DFT results

AgZn₂InS₄ (I4̄2m, No. 121), Hg_{Zn} center, on 1 of 10 sublattice sites by GW (G0W0 from r2SCAN) -> calculated largest energy gap near the Fermi level 1.818 eV, calculated HOMO-LUMO gap 1.818 eV [lab value: undoped Ag0.5In0.5ZnS2 (alloy): optical gap 1.95 eV (solid solution of ZnS and AgInS2)]
Ba₄O₃ (P4̄3m, No. 215), Ca_{Ba} center, on 1 of 16 sublattice sites by HISS -> calculated largest energy gap near the Fermi level 2.273 eV, calculated HOMO-LUMO gap 0.437 eV
Zn₃WN₄ (Pmn2₁, No. 31), Cd_{Zn} center (site 2 of 2), on 1 of 12 sublattice sites by r2SCAN0 -> calculated largest energy gap near the Fermi level 4.709 eV, calculated HOMO-LUMO gap 4.709 eV [lab value: undoped Zn3WN4 (Pmn21): band gap 4.0 eV (powder, diffuse reflectance)]
Hg2SO4 (P2/c), neutral S vacancy, 28-atom cell by TPSS -> calculated largest energy gap near the Fermi level 1.175 eV, calculated HOMO-LUMO gap 0.766 eV